LiTaSiO5 [Cc] by DFT-r2SCAN → volume 12.0 Å³/atom; vs measured: LiTaSiO5 (P21/c): volume = 11.91 Å³/atom (diffraction)
CoNiCuGa3 [P2/m] by DFT-r2SCAN → volume 14.2 Å³/atom
sodium antimony hexafluoride [P312] by DFT-r2SCAN → volume 14.6 Å³/atom; vs measured: NaSbF6 (Fm-3m): volume = 17.13 Å³/atom (diffraction)
La3VSb5 [P6_3/mcm] by r²SCAN+rVV10 → volume 27.5 Å³/atom
double perovskite Ba2CdTeO6 by r²SCAN+rVV10 → volume 14.5 Å³/atom
GeSbTe3 [R-3] by r²SCAN+D4 → volume 33.1 Å³/atom
disodium pentasulfide [R-3] by DFT-r2SCAN → volume 28.2 Å³/atom; vs measured: Na2S5 (Pnma): volume = 23.19 Å³/atom (diffraction)
SrIr2Ge [R-3m] by DFT-r2SCAN → volume 22.3 Å³/atom
Li2MgIrSi [R3m] by DFT-r2SCAN → volume 14.1 Å³/atom
CoVO4 [R-3] by r²SCAN+U → volume 12.0 Å³/atom
CsPd4CdTe2 [P4/mmm] by DFT-r2SCAN → volume 26.3 Å³/atom
RbLiHg2Sb2 [P-3m1] by DFT-r2SCAN → volume 30.4 Å³/atom
Ba(N3)I [P2_1/m] by DFT-r2SCAN → volume 23.1 Å³/atom
LaTe5 [P4/nmm] by r²SCAN+rVV10 → volume 32.8 Å³/atom
HfCu2Si2 [I4/mmm] by DFT-r2SCAN → volume 14.0 Å³/atom
tantalum dihydride [P6_3mc] by DFT-r2SCAN → volume 7.7 Å³/atom
Rb3AuGa8 [I-4m2] by DFT-r2SCAN → volume 24.6 Å³/atom
CoAlSi [F-43m] by DFT-PBE → volume 13.8 Å³/atom
RbAlBr4 [Pnma] by DFT-r2SCAN → volume 36.5 Å³/atom
SbB3O6 [C2] by r²SCAN+rVV10 → volume 10.7 Å³/atom
chromium selenide bromide [I4_1md] by r²SCAN+rVV10 → volume 22.9 Å³/atom
Li4Zn5Si3 [P-6m2] by r²SCAN+rVV10 → volume 14.3 Å³/atom
RaAuH2 [I4/mcm] by r²SCAN+rVV10 → volume 18.5 Å³/atom
K2BaMgPt [P4/nmm] by DFT-PBEsol → volume 43.6 Å³/atom
O3-NaScO2 [R-3m] by DFT-HSE06 → volume 11.7 Å³/atom; vs measured: volume = 11.77 Å³/atom (diffraction)
uranyl metavanadate [C2/m] by r²SCAN+rVV10 → volume 12.7 Å³/atom; vs measured: UV2O8 (Pnma): volume = 15.90 Å³/atom (diffraction)
YCuSb2 [P4/nmm] by r²SCAN+rVV10 → volume 22.6 Å³/atom
pyrochlore sodium metatantalate by DFT-r2SCAN → volume 14.1 Å³/atom; vs measured: NaTaO3 (Pnma): volume = 11.74 Å³/atom (diffraction)
ammonia gallane [P-3] by HSE06+D3 → volume 12.5 Å³/atom
Ca3CCl [Pm-3m] by DFT-r2SCAN → volume 26.1 Å³/atom
nitrosyl fluoride [P2_12_12_1] by r²SCAN+D4 → volume 14.1 Å³/atom
Li5RuRhSi3 [I-4m2] by DFT-PBE → volume 16.0 Å³/atom